Computed values

Sc5IrIn4 [No. 123], +0.5% biaxial strain in the (001) plane
functional: DFT-PBEsol
volume: 20.7 Å³/atom

RhFe3 [Pmmn]
functional: MS-B86bl
net magnetic moment: 2.01 μB/atom
measured: Fe0.75Rh0.25 (alloy): saturation moment per atom = 2.39 μB (0 K)

CsRbPtH4 [I-4m2]
functional: DFT-r2SCAN
formation energy: -0.47 eV/atom

InGaS3 [No. 169], -2% biaxial strain in the (0001) plane
functional: DFT-HSE06
theoretical smallest direct gap: 3.268 eV
energy relative to the unstrained cell: 3.991 meV/atom
mean in-plane stress, positive in tension: -1.271 GPa
measured: unstrained InGaS3 (P61): band gap = 2.73 eV (imaging spectroscopic ellipsometry)

FeRhPt4 [Amm2], on the lattice of FeRhNi4
functional: DFT-r2SCAN
net magnetic moment: 0.75 μB/atom

Ba5Sb2OTe [P4/mmm], on the lattice of Ba5Sb2OSe
functional: DFT-PBEsol
mean electron effective mass: 0.16 m_e

La3GeS2 [C2/c]
functional: DFT-PBEsol
density of states within about 0.4 eV of the Fermi level: 0.377 states/eV per atom

Cs2TeO2F4 [No. 139]
functional: HLE16
mean electronic relative permittivity: 1.967
long-wavelength refractive index (mean over directions): 1.403
birefringence (extraordinary less ordinary index): 0.038

Sc3FeGa3Ge2 [No. 189], +2% biaxial strain in the (10-10) plane, other dimensions held
functional: SevenNet-l3i5 (machine-learned potential)
energy relative to the unstrained cell: 9.174 meV/atom
mean in-plane stress, positive in tension: 4.079 GPa

Cr3Pt4Cu [No. 123]
functional: DFT-PBEsol
remark: not the ground state
density of states within about 0.2 eV of the Fermi level: 0.907 states/eV per atom
spin polarisation near the Fermi level: 19.71 %
shear modulus (Hill average): 146.2 GPa
Young's modulus (Hill average): 370.7 GPa
elastic constant C11: 547.7 GPa
elastic constant C12: 87.15 GPa

Hf4Mn2Fe3Co3 [C2/m]
functional: DFT-PBEsol
remark: doubtful
net magnetic moment: 0.60 μB/atom

iron digermanide (FeGe2) [No. 140]
functional: DFT-HSE06
theoretical band gap: 0.00 eV
measured: band gap = 0 eV (metallic, no gap)

MgTaVO6 [No. 8]
functional: MVS
theoretical band gap: 2.90 eV

RbMg4Sb3 [No. 123]
functional: DFT-HSE06
theoretical band gap: 1.36 eV

K2N2Cl [C2/m], +2.25% uniaxial strain along [100]
functional: DFT-r2SCAN
longest distance from K to its first shell of neighbours: 3.145 Å
mean transverse strain: -0.671 %

NiV2S6 [No. 12]
functional: MS-PBEl
density of states within about 0.2 eV of the Fermi level: 0.555 states/eV per atom